[DFT-LDA] TaSi2 (space group I4/mmm): volume = 14.3 Å³/atom; vs observed: TaSi2 (P6422): volume 14.47 Å³/atom (diffraction)
[LAK] Pb3Cs4GeBr12 (space group Im-3m): volume = 40.8 Å³/atom
[PET-OMat-S (machine-learned potential)] In4Au (space group C2/m), under uniaxial strain of -0.8% in the [010] direction: volume = 26.2 Å³/atom
[DFT (PBE)] V2Nb2CN3 (space group Cm), under uniaxial strain of -1% in the [001] direction: volume = 10.0 Å³/atom
[PET-OMat-S (machine-learned potential)] FeVRbO6 (space group Imma): volume = 13.7 Å³/atom
[revPBE+D3(BJ)] Ag2ClBr (space group R-3m): volume = 22.2 Å³/atom
[r2SCAN meta-GGA] Zn5Se3Te2 (space group Imm2), +1% uniaxial strain along [001]: volume = 25.0 Å³/atom
[r2SCAN meta-GGA] Cs3NaH4 (space group Pmmm): volume = 28.1 Å³/atom
[DFT-LDA] V3MoS8 (space group C2/m): volume = 15.3 Å³/atom
[MACE-MPA-0 (machine-learned potential)] NbTa3C4 (space group C2/m), C2/m-type order, 46% pairs of dissimilar atoms: volume = 11.2 Å³/atom
[MEAM (force field)] α-Fe: volume = 11.7 Å³/atom; vs observed: volume 11.84 Å³/atom (diffraction)
[DFT (PBEsol)] AlTlF4 (space group I4/mcm), +0.75% (110) biaxial strain: volume = 13.9 Å³/atom; vs observed: unstrained AlTlF4 (I4/mcm): volume 14.11 Å³/atom (diffraction)
[DFT (PBEsol)] B2 AlNi, under uniaxial strain of +2.4% in the [001] direction: volume = 11.8 Å³/atom; vs observed: unstrained AlNi (Pm-3m): volume 11.96 Å³/atom (diffraction)
[DFT (PBEsol)] In4TeSe2S (space group Fmm2), -3% (001) biaxial strain: volume = 26.1 Å³/atom
[DFT (PBEsol)] ZnLiPO4 (space group Pnma): volume = 10.1 Å³/atom; vs observed: ZnLiPO4 (Cc): volume 11.97 Å³/atom (diffraction)
[PET-OMAD-S+D3(BJ) (machine-learned potential)] Al2Ga2Se3S (space group P3m1), at 3 GPa: volume = 21.0 Å³/atom
[DFT (PBEsol)] smithsonite (ZnCO3) (space group R-3c): volume = 9.3 Å³/atom; vs observed: volume 9.39 Å³/atom (diffraction)
[SevenNet-0 (machine-learned potential)] monoclinic HfO2 (space group P2_1/c), +0.75% (001) biaxial strain: volume = 11.7 Å³/atom; vs observed: unstrained HfO2 (P21/c): volume 11.53 Å³/atom (diffraction)
[DFT (PBEsol)] In2Ba (space group P4/nmm): volume = 33.2 Å³/atom
[DFT (PBE)] Nb8C3N5 (space group Pmmm), +1% (001) biaxial strain: volume = 11.1 Å³/atom
[SevenNet-l3i5 (machine-learned potential)] SiPb (space group Pm-3m): volume = 24.0 Å³/atom
[PBE+U] MnPdNa2F7 (space group Imma): volume = 14.2 Å³/atom
[PET-OMAD-S (machine-learned potential)] Ge4ScBi3Te10 (space group Pm): volume = 30.5 Å³/atom
[DFT (PBEsol)] Ge2Bi2Te5 (space group Cm), under uniaxial strain of -2% in the [010] direction: volume = 30.8 Å³/atom